First-principles data

[HSE06 hybrid DFT] BaPdAg2In4 in No. 166, (10-10) slab, 4.0 Å slab (remark: doubtful: it includes the strain energy of another functional's geometry): surface energy γ = 0.73 J m-2
[HSEsol] LuCo2Ge2 in No. 139, Lu-site Ta, substituted fraction x = 1/5: DOS near E_F (about ±0.4 eV) = 0.265 states/eV per atom
[r2SCAN+SOC] Y2ZnAl in No. 123, neutral Y on the Al site, 32-atom simulation cell, with respect to the elemental phases (remark: doubtful: it includes the strain energy of another functional's geometry): defect formation energy = 2.02 eV
[r2SCAN meta-GGA] In4GaAl3N8 in Pm: cell length a = 7.876 Å, cell parameter along the b axis = 3.309 Å, length of lattice vector c = 7.966 Å
[r2SCAN+D4] In3Ga5P8 in Amm2, neutral P vacancy (site 2 of 5), 32-atom cell: calculated widest band gap in the vicinity of the Fermi level = 0.449 eV, calculated energy of the lowest unoccupied state relative to the highest occupied state = 0.000 eV
[DFT (PBEsol)] Pd3Ni3GeSi5 in No. 99: DOS near E_F (about ±0.4 eV) = 0.307 states/eV per atom
[r2SCAN meta-GGA] La3Co in No. 62, (001) slab, 9.7 Å slab: calculated band gap E_g = 0.00 eV; vs expt.: bulk La3Co (Pnma): band gap = 0 eV (a metal, no gap)
[r2SCAN meta-GGA] ε-Ti2N: V/N = 12.3 Å^3/atom; vs expt.: volume = 12.37 Å³/atom (diffraction)
[r2SCAN meta-GGA] Sc5Pt4Sn in No. 123, (110) slab, 9.2 Å slab: DOS near E_F (about ±0.2 eV) = 0.449 states/eV per atom
[HSE06 hybrid DFT] ZrNiCuAl in No. 216, (110) slab, 4.3 Å slab: electron affinity (EA) = 3.65 eV
[vdW-DF2] Ti3WZn2 in No. 123, Zn-site Au, substituted fraction x = 1/8 (remark: doubtful: it includes the strain energy of another functional's geometry): substitutional energy = -0.07 eV
[PET-OMAD-S (machine-learned potential)] VGa2Al8 in No. 2: minimum optical phonon frequency ω_min at the Γ point (imaginary modes negative) = 94.19 cm-1